compound, symmetry, system, lab value, functional, remark, result
VNi2Al, "Fm-3m, No. 225", -, -, DFT-PBEsol, -, DOS within ~0.2 eV of EF 0.955 states/eV per atom; mean carrier speed at the Fermi energy 2.286 10⁵ m/s
MgLu3O, "Pm-3m, No. 221", +2% (111) biaxial strain, -, PET-OMAD-S (machine-learned potential), without LO-TO splitting, highest-frequency Γ mode without LO–TO splitting 331 1/cm
GaSnSe, "C2/m, No. 12", -, -, optB86b-vdW, -, DOS within ~0.4 eV of EF 0.283 states/eV per atom
GaPO4, I-4, -, -, DFT-PBEsol, -, elastic tensor component C33 54.39 GPa; elastic tensor component C44 17.83 GPa; Hill-averaged Poisson ratio 0.190; aggregate compressional wave velocity VP 3.998 km s⁻¹; vt (polycrystal) 2.473 km s⁻¹; θD from elastic constants 328.7 K
MgZnSn2As4, "I-4, No. 82", -1% (100) biaxial strain, -, DFT-r2SCAN, without LO-TO splitting, highest-frequency Γ mode without LO–TO splitting 308 1/cm
ZrAgCu, "I4mm, No. 107", -, -, PBEsol+SOC, -, calculated bandgap 0.00 eV
MgZnIn, F-43m, on the lattice of MgAuIn, -, DFT-PBEsol, -, lowest Γ-point phonon frequency excluding acoustic modes (imaginary reported as negative) 135.1 1/cm; total EPC strength λ 0.329; 300 K electron mean free path 17.77 nm
SrCuO6I, "P312, No. 149", "+1.5% [1-100] uniaxial strain, lateral dimensions fixed", -, DFT-r2SCAN, -, maximum local spin moment 1.010 μ_B
NaLi2SeCl, "I4mm, No. 107", -, -, HSE06+BSE, -, Eb^exc of the direct-exciton ground state 0.709 eV; EX (lowest bright state) 2.960 eV; refractive index n at 589 nm with electron-hole interaction 2.037
In7As2Sb5, "R3m, No. 160", "+1.5% [11-20] uniaxial strain, lateral dimensions fixed", -, PET-MAD-S 1.6 (machine-learned potential), without LO-TO splitting, highest-frequency Γ mode without LO–TO splitting 210 1/cm
Ca2In2Se5, "P-3m1, No. 164", -, -, rev-vdW-DF2, -, formation enthalpy -1.18 eV per atom
VPd2Pt, P4/mmm, -, -, HISS, -, vt (polycrystal) 2.499 km s⁻¹; θD from elastic constants 339.0 K
GaAl4As2N3, C2, -, -, PET-OMAD-S (machine-learned potential), -, V/N 14.5 Å^3/atom
VRh, Cmmm, +1.6% uniaxial strain along [001], unstrained VRh (P4/mmm): volume 13.58 Å³/atom (diffraction), DFT-HSE06, -, V/N 13.3 Å^3/atom
Heusler FeCo2Ge, Fm-3m, +1.6% uniaxial strain along [111], -, DFT-PBEsol, -, V/N 11.4 Å^3/atom
ZrTi2CuCd2, "I4/mmm, No. 139", in the unit cell of ZrTi2CuIn2, -, HISS, -, DOS within ~0.4 eV of EF 0.432 states/eV per atom; spin polarisation near the Fermi level 5.68 %; maximum local spin moment 1.487 μ_B